Simulation summary

Ti3Fe9Si4 (Pm-3m), double counting: fixed, kelvin: 600 / PBEsol+DMFT at 600 K with a fixed double counting / proportion of states on the magnetic ions at the poorer edge of the DMFT band gap, defined as 0 if the gap is absent or set by a broad band: 0.0 %
HfO2 (hafnium(IV) oxide) (P63/mmc) / r2SCAN meta-GGA / heat of formation: -3.15 eV per atom; vs experimental value: HfO2 (monoclinic, P21/c): formation enthalpy = -1144.7 kJ/mol, or -3.9547 eV/atom (298 K)
α-TeO2 (P41212) / diffusion Monte Carlo on cohesion (with LDA's fixed nodes) / cohesive energy E_coh from diffusion quantum Monte Carlo: 3.47 eV per atom; vs experimental value: cohesive energy = 241.8 kcal/mol
YbOBr (ytterbium oxide bromide) (P4/nmm) / DFT (PBE) / net magnetic moment μ: 0.33 μB/atom
Cs2Ti2As2O (C2/m) / r2SCAN meta-GGA (remark: the magnetic order is undecided) / maximum atomic magnetic moment μ_max: 0.57 Bohr magnetons / magnetization: 0.00 T / absolute spin polarisation at the Fermi level: 0.0 % / E(lowest non-FM order) − E(FM): -2 meV per magnetic atom
CsNaSnAs2 (I-4m2) / r²SCAN+rVV10 / heat of formation: -0.45 eV per atom
PaNSe (P4/nmm) / HSE06 hybrid DFT / computed bandgap: 0.39 eV
Li3TaSe4 (P-43m) / DFT (PBE) / volume per atom: 31.4 Å³/atom
Er2Au2In (P4/mbm) / r2SCAN meta-GGA / theoretical density: 12.38 g cm⁻³ / E_compound − E_competing phases: -19 meV/atom / density of states at the Fermi level: 0.57 per eV per atom
Rb2CuP (Cmcm), gap: HSE06, wavelength: 589, thickness: 500 / an independent-particle absorption spectrum (r²SCAN+rVV10, shifted to HSE06's gap) / computed offset of the absorption edge above Eg: 0.51 eV / polarization anisotropy of the absorption onset: 0.50 eV / α(589 nm): 0.61 per μm / maximum theoretical power conversion efficiency (PCE) of a solar absorber layer 500 nm thick: 16.8 % / index of refraction n for 589 nm light: 2.77 / optical anisotropy Δn (589 nm): 0.571
AgSnF6 (P-1) / r2SCAN meta-GGA / volume per atom: 14.5 Å³/atom; vs experimental value: volume = 14.73 Å³/atom (diffraction)
SrBiO2Cl (Cmcm) / HSE06 hybrid DFT / heat of formation: -2.05 eV per atom